Simulation summary

Sn2PbCaO6 (P4/mmm) was studied in WC, where its calculated smallest direct gap equals 2.523 eV. Sc2BaTe4O12 (P-1) (-3.6% strain along the [100] axis, no transverse cell relaxation) was studied in HSE06 hybrid DFT, where its calculated smallest direct gap equals 4.843 eV and its median energy of the optical transitions equals 8.893 eV. Within SG4, RhNaCs2F6 (Fm-3m) is found to have a calculated smallest direct gap of 1.896 eV. Within DD-r2SCANH, Li9BiSb2 (Immm) (+1.5% biaxial strain in the (001) plane) is found to have a calculated smallest direct gap of 1.584 eV. TlYSe2 (R-3m) was studied in GGA-PBEsol, where its calculated smallest direct gap equals 1.737 eV. Within SCAN+rVV10, SnTi3O8 (P2) ([100] axis strained uniaxially by +1.5%) is found to have a calculated smallest direct gap of 2.968 eV. In the lab, GaTe0.5Se0.5 (alloy, monoclinic, C2/m) shows a band gap of 1.8 eV (nanostructure, photoluminescence). Within r2SCAN meta-GGA, ordered GaTe0.5Se0.5 (Ima2) (+3% (001) biaxial strain, out-of-plane dimension fixed) is found to have a calculated smallest direct gap of 0.493 eV. ordered Mg0.5Cd0.25Zn0.25O (P3m1) was studied in HSE06 hybrid DFT, where its calculated smallest direct gap equals 2.236 eV and its hole mass (harmonic mean over directions) equals 1.222 m_e. ordered Zn0.125Cd0.875Se0.125Te0.875 (Pmm2) was studied in r2SCAN meta-GGA, where its calculated smallest direct gap equals 0.957 eV. Within HISS, Tl3Bi3Te5Se (Cm) is found to have a calculated smallest direct gap of 1.001 eV and a hole mass (harmonic mean over directions) of 0.203 m_e. Ag2CdSnS4 (Ama2) (on the lattice of Ag2ZnSnS4) was studied in HSE06 hybrid DFT, where its calculated smallest direct gap equals 1.201 eV. CaNa2I4 (C2/m) was studied in HSE06 hybrid DFT, where its calculated smallest direct gap equals 4.467 eV. Cs2AlGaC4O12 (P-1) was studied in HSE06 hybrid DFT, where its calculated smallest direct gap equals 6.166 eV and its median energy of the optical transitions equals 14.80 eV. Within SCAN0, H2CdF4 (C2/m) is found to have a calculated smallest direct gap of 7.760 eV. Bi2Zn2O7 (C2/m) was studied in HSE06 hybrid DFT, where its calculated smallest direct gap equals 1.183 eV. Within revM06, C4H20B4Cl2N2O6 (P-1) is found to have a calculated smallest direct gap of 7.400 eV. Within HSE12s, C3H9ClSi (P21/m) (biaxially strained by +1% in the (100) plane) is found to have a calculated smallest direct gap of 7.295 eV. Within DD-r2SCANH, HfCaN2 (Pmmn) is found to have a calculated smallest direct gap of 3.170 eV. Within HSE06+D3, C3H5N9 (P-1) (biaxially strained by -1% in the (001) plane) is found to have a calculated smallest direct gap of 4.798 eV, an energy relative to the unstrained cell of 0.430 meV/atom and a mean in-plane stress, positive in tension of -0.413 GPa. Within HSE06+D3(BJ), Sr2SI2 (P-3m1) is found to have a calculated smallest direct gap of 4.410 eV and a median energy of the optical transitions of 7.986 eV. La3AsS3 (P21/m) was studied in HSE06 hybrid DFT, where its calculated smallest direct gap equals 0.805 eV and its hole mass (harmonic mean over directions) equals 0.689 m_e. Experiment gives ZnTe (P63mc) a band gap of 2.3 eV (nanostructure, micro-photoluminescence of single nanowires at room temperature). Within DD-r2SCANH, wurtzite ZnTe (P63mc) is found to have a calculated smallest direct gap of 2.387 eV. NbNO2F6 (C2/m) was studied in HSE06+D3(BJ), where its calculated smallest direct gap equals 5.996 eV. Within AM05, GeSiCSn (I212121) (+2% strain along the [010] axis, no transverse cell relaxation) is found to have a calculated smallest direct gap of 0.865 eV. Within SOGGA, Ag2BaSiSe2Te2 (Fmm2) (+3% strain along the [001] axis, no transverse cell relaxation) is found to have a calculated smallest direct gap of 0.388 eV. A sheet of HfSSe was studied in GLLB-SC, where its calculated smallest direct gap equals 2.624 eV. ordered Sc0.5Ga0.25Al0.25N (I-4) (+3% strain along the [110] axis, no transverse cell relaxation) was studied in GW (G0W0 from HSE06), where its calculated smallest direct gap equals 4.383 eV. HfZrPdS6 (P1) was studied in DFT-LDA, where its calculated smallest direct gap equals 0.715 eV. Within MS2, Be2CuInTe4 (I-42m) is found to have a calculated smallest direct gap of 1.461 eV. Ba2LiO6I (Fm-3m) was studied in DD-RSH-CAM, where its calculated smallest direct gap equals 5.732 eV. Within DSH, Ga2STe2 (Imm2) (+1.5% biaxial strain in the (100) plane) is found to have a calculated smallest direct gap of 2.683 eV. Within vdW-DF3-opt2, C3H5AuFN (P21/m) is found to have a calculated smallest direct gap of 4.023 eV.